crystal & space group & system & experiment & functional & remark & result \\
\hline
LaPdAuIn & R3m & (11-20) surface, 9.4 Å film & - & MS1 & - & N(E) within ~0.2 eV of EF 0.573 states/eV per atom \\
orthorhombic Ga₄AlZn₂Ba & No. 71 & - & - & GGA-PBEsol & - & calculated E_gap 0.00 eV \\
monoclinic TiHf₂S₄Se₂ & No. 8 & - & - & HSE06+D3 & - & lattice constant a 18.61 Å; length of lattice vector b 3.589 Å; lattice constant c 6.094 Å; ρ 5.640 g/cm^3; average nearest-neighbor distance ⟨dNN⟩ 2.494 Å; lattice angle β of the conventional cell 90.21 degrees \\
tetragonal RhNb(101) surface & No. 123 & thickness t = 4.6 Å & - & DFT-LDA & doubtful: the cells may differ in a second way, such as a distortion that only some of them made, so their differences needn't come from the stated change & electron work function 4.92 eV \\
trigonal HfY₂N₃(101̄0) surface & No. 164 & thickness t = 8.6 Å & - & HSE06 hybrid DFT & - & electron work function 3.56 eV \\
tetragonal TiZrSi(001) surface & No. 139 & thickness t = 22.0 Å & - & HSE06 hybrid DFT & - & calculated E_gap 0.00 eV \\
monoclinic SnPb₃S₄(010) surface & No. 11 & thickness t = 4.1 Å & - & DFT-LDA & - & ionisation energy 5.00 eV \\
cubic Rh₇Ti & No. 225 & point defect Mg_Ti, 1 out of 4 & - & HSE06 hybrid DFT & - & N(E) within ~0.4 eV of EF 0.718 states/eV per atom \\
α-As2Te3 & C2/m & Zr substituting for Te (site 1 of 3), 1 in 18 & - & rVV10 & doubtful & substitutional energy -0.02 eV \\
tetragonal Ti₂ZrHfN₄ & No. 99 & point defect Pb_Ti (site 2 of 2), 1 out of 8 & - & GGA-PBEsol & - & substitutional energy 7.65 eV \\
TaNi5 & C2/m & (100) surface, 11.4 Å film & - & HSE12s & - & calculated E_gap 0.00 eV \\
monoclinic MoZrPdSe₆ & No. 8 & point defect V_Se× (site 4 of 6), calculated in a cell of 27 atoms & - & r²SCAN+rVV10 & - & N(E) within ~0.4 eV of EF 0.315 states/eV per atom \\
IrLa₂MgO₆ & - & thin (010)-oriented layer, approximately 8 Å thick & - & optB88-vdW & - & electron work function 4.61 eV \\
Ti6Rh7Al16 & Fm-3m & neutral Rh-on-Ti antisite, 29-atom cell, from the pure elements & - & r²SCAN+rVV10 & - & ΔEf -0.14 eV \\
monoclinic ordered Mo₀.₂₅W₀.₇₅Pt₂ & No. 12 & - & - & r2SCAN meta-GGA & - & N(E) within ~0.4 eV of EF 0.514 states/eV per atom; ΔH_mix relative to WPt₂ (Immm) and MoPt₂ (Immm) -0.862 meV atom⁻¹ \\
trigonal Pd₂PtTe₆ & No. 164 & point defect I_Te (site 2 of 3), 1 out of 24 & - & r2SCAN meta-GGA & - & N(E) within ~0.4 eV of EF 0.446 states/eV per atom \\
orthorhombic ZrHf₂O(100) surface & No. 52 & thickness t = 8.3 Å & - & GGA-PBEsol & - & electron work function 3.49 eV \\
rhombohedral ZnNiY₂O₆(112̄0) surface & No. 148 & thickness t = 5.4 Å & - & GGA-PBEsol & - & E_surf 1.14 J m⁻² \\
monoclinic VTaCs₂Cl₁₂ & No. 10 & - & - & HSE06 hybrid DFT & - & ρ 2.759 g/cm^3; average nearest-neighbor distance ⟨dNN⟩ 2.477 Å; lattice constant a 8.289 Å; length of lattice vector b 7.553 Å; lattice constant c 9.133 Å; lattice angle β of the conventional cell 103.6 degrees \\
monoclinic CuIr₂La₂ & No. 12 & point defect Cu_Ir×, 30-atom supercell, elemental reference states & - & GGA-PBEsol & doubtful: it relaxed to a cell whose proportions differ from the given one's by over 8% & ΔEf 0.86 eV \\
trigonal Hf₃SSeTe₄ & No. 156 & point defect V_Hf× (next to 3 S), 36-atom supercell, elemental reference states & - & rVV10 & doubtful: the cell, or its vacuum, may be too small for this result & ΔEf 4.22 eV \\
Be₃N₂ & - & thin (101̄0)-oriented layer, ~7 Å thick, outermost Be replaced by Mn & - & r2SCAN meta-GGA & - & magnetic moment 0.67 μB per atom \\
MnAg₃F₇ & - & thin (010)-oriented layer, thickness: approx. 11 Å, indexing: ordered cell, substitution: Na for outermost Ag & - & HSE06 hybrid DFT & - & magnetic moment 0.27 μB per atom \\
tetragonal InCuTe₂ & No. 122 & point defect Mn_In, 25% Mn-doped & undoped InCuTe2 (I-42d): band gap 1.06 eV & r²SCAN+rVV10 & doubtful: the moment doesn't fit the electron count, so bands are partly filled on this k-mesh & calculated largest gap near EF 0.375 eV; calculated gap between the highest occupied and lowest unoccupied levels 0.000 eV \\
orthorhombic MoTaS₃Se & No. 26 & 2D slab, 2-layer slab & - & r2SCAN meta-GGA & doubtful & electron work function 6.09 eV \\
monoclinic Al₂GaCa₂(010) surface & No. 12 & thickness t = 8.9 Å & - & HSE06 hybrid DFT & - & calculated E_gap 0.00 eV \\
FeRh2Al8 & Immm & (001) surface, 16.0 Å film & - & r2SCAN meta-GGA & not the ground state & electron work function 4.60 eV \\
trigonal Al₃Cu₄Ag(112̄0) surface & No. 156 & thickness t = 6.8 Å & - & BEEF-vdW & - & calculated E_gap 0.00 eV \\
monoclinic Zn₈BS₉ & No. 8 & middle dopant pair & - & HSE06 hybrid DFT & doubtful: it includes the strain energy of another functional's geometry & pairwise interaction energy ΔE_int (positive = repulsive) -0.301 eV \\
CrRh & P4/mmm & - & - & MS-PBEl & - & N(E) within ~0.4 eV of EF 0.921 states/eV per atom \\
trigonal Ga₃BN₂P₂ & No. 156 & - & - & WC & - & N(E) within ~0.2 eV of EF 0.055 states/eV per atom \\
monoclinic ZnRh₂La₂ & No. 15 & - & - & r2SCAN meta-GGA & - & formation energy -0.73 eV atom⁻¹ \\